First-principles data

Crystal	Symmetry	System	measured	Theory	Remark	Result
Ni3Pd	P4/mmm, tetragonal	Ag atom occupying a Pd lattice site, doped with 25% silver	-	PBE+rVV10L	-	average DOS within approximately ±0.4 eV of the Fermi level 1.517 states/eV per atom; total spin moment per cell 8.341 μB; largest local magnetic moment (spin contribution) 0.701 μB
Sn2GeTe3Se3	-	2D sheet	-	PBE+D3(BJ)	doubtful	work function φ 5.2 eV
MgGeN2	P3m1	-	-	DFT (PBEsol)	-	bulk modulus K 140 GPa
spinel Ga2MgO4	-	-	static permittivity = 11.7 (spinel)	DFT (PBEsol)	-	εs 10
YLaO3	P3m1, trigonal	-	-	DFT (PBE)	-	average volume per atom 15 Å³ per atom
Mg3SSeTe(11-20) surface	P3m1, trigonal	slab thickness = 6.4 Å	-	PBE0@PBE	-	calculated Eg 3.8 eV
HgPb3SeTe3	Amm2, orthorhombic	-	-	DFT (PBEsol)	-	lowest Γ-point phonon frequency excluding acoustic modes (imaginary reported as negative) 24.94 cm-1
Bi4Ni3(001) surface	C2/m, monoclinic	slab thickness = 11.1 Å	-	DFT (LDA)	doubtful: it includes the strain energy of another functional's geometry	surface energy γ 0.8 J m⁻²
In2BrI(010) surface	Amm2, orthorhombic	slab thickness = 9.3 Å	-	DFT (LDA)	-	ionisation energy 5.2 eV
WNbSe4	Cm, monoclinic	-	-	DFT (r2SCAN)	doubtful: it includes the strain energy of another functional's geometry	formation energy per atom -0.8 eV per atom
Hf2Si(101) surface	I4/mcm, tetragonal	slab thickness = 4.0 Å	-	DFT (LDA)	-	work function φ 3.9 eV
Si7C3	Cm, monoclinic	neutral Si-site vacancy (site 7 of 7), periodic cell with 30 atoms	-	DFT (PBE)	-	average displacement of first-nearest-neighbor atoms away from the defect site -0.026 Å; largest displacement magnitude among host-lattice atoms 2.072 Å
IrSe2	C2/m, monoclinic	-	-	AM05	doubtful: it includes the strain energy of another functional's geometry	formation energy per atom -0.3 eV per atom
GeSi2	C2/m, monoclinic	neutral Si-site vacancy (next to 2 Ge and 2 Si), -3% equibiaxial strain in (001) ∥ cubic {311}, supercell size: 36 atoms, μ at the Ge-rich limit	-	DFT (LDA)	-	ΔEf 2.8 eV
L11 CuNi(11-20) surface	R-3m, rhombohedral	slab thickness = 6.2 Å	-	DFT (PBE)	doubtful: it includes the strain energy of another functional's geometry	surface energy γ 2.0 J m⁻²
alpha-Pt2Si(100) surface	-	slab thickness = 9.8 Å	-	DFT (PBEsol)	-	mean NN distance 2.436 Å; vertical distance between the film's topmost and bottommost nuclei 7.998 Å; minimum interatomic distance 2.405 Å
MoSeTe	P-3m1	sheet, 1 layer	-	HSE06@PBE	doubtful	E_vac − E_CBM 3.1 eV
In2SeS	R3m, rhombohedral	-	-	PET-MAD-S 1.6+D3(BJ) (machine-learned potential)	without LO-TO splitting	top zone-centre optical mode 279 cm-1
SnSi2(110) surface	I4/mmm, tetragonal	slab thickness = 11.8 Å	-	MACE-MPA-0 (machine-learned potential)	-	surface energy γ 0.5 J m⁻²
Cs3BiAs2F18	P-3	-	-	DFT (r2SCAN)	-	formation energy per atom -2.6 eV per atom
In2GaAl3Sb6	C2	-	-	DFT (PBE)	-	average distance between Ga and its 4 nearest neighbours 2.699 Å; average distance between In and its 4 nearest neighbours 2.843 Å
Sn2SiGeO8	Pmmm	-	-	DFT (r2SCAN)	-	formation energy per atom -2.0 eV per atom
diamond cubic Si	Fd-3m	-	band gap = 1.1 eV (crystalline)	GW (G0W0 from PBEsol)	-	calculated Eg 1.1 eV
wurtzite InAs(10-10) surface	P6_3mc, hexagonal	slab thickness = 3.7 Å	InAs (F-43m): surface energy = 0.43 J/m² (single crystal, (110) face, indentation)	PET-OMat-S (machine-learned potential)	-	surface energy γ 0.3 J m⁻²
face-centered cubic Pd(001) surface	-	slab thickness = 17.7 Å	-	DFT (PBE)	-	mean NN distance 2.777 Å; vertical distance between the film's topmost and bottommost nuclei 15.70 Å; minimum interatomic distance 2.767 Å
PdBiSb	P-1	-	-	AM05	doubtful: it includes the strain energy of another functional's geometry	formation energy per atom -0.3 eV per atom
BiSbTe3	-	2D sheet	-	DFT (PBE)	-	ionisation energy 5.1 eV
NbTaAsP(010) surface	Imm2, orthorhombic	slab thickness = 3.4 Å	-	DFT (PBEsol)	-	surface energy γ 2.1 J m⁻²
Al3CuPtTi	Amm2, orthorhombic	-	-	MACE-MPA-0 (machine-learned potential)	-	Hill shear modulus 54.41 GPa; Hill-averaged Young's modulus 143.9 GPa; VRH Poisson's ratio 0.323
D024 HfPt3	P63/mmc	Nb substituting for Hf (site 1 of 2), 1 in 8	-	optB88-vdW	-	average DOS within approximately ±0.4 eV of the Fermi level 0.280 states/eV per atom
TiHfGe2O8	Immm, orthorhombic	neutral Hf-on-Ge antisite, 36-atom supercell, referenced to the pure elements	-	DFT (PBE)	-	ΔEf -5.2 eV
PtCoO2	R-3m	-	a = 2.82, c = 17.8 Å (delafossite)	DFT (PBEsol)	-	lattice constant a 2.808 Å; lattice parameter c 17.73 Å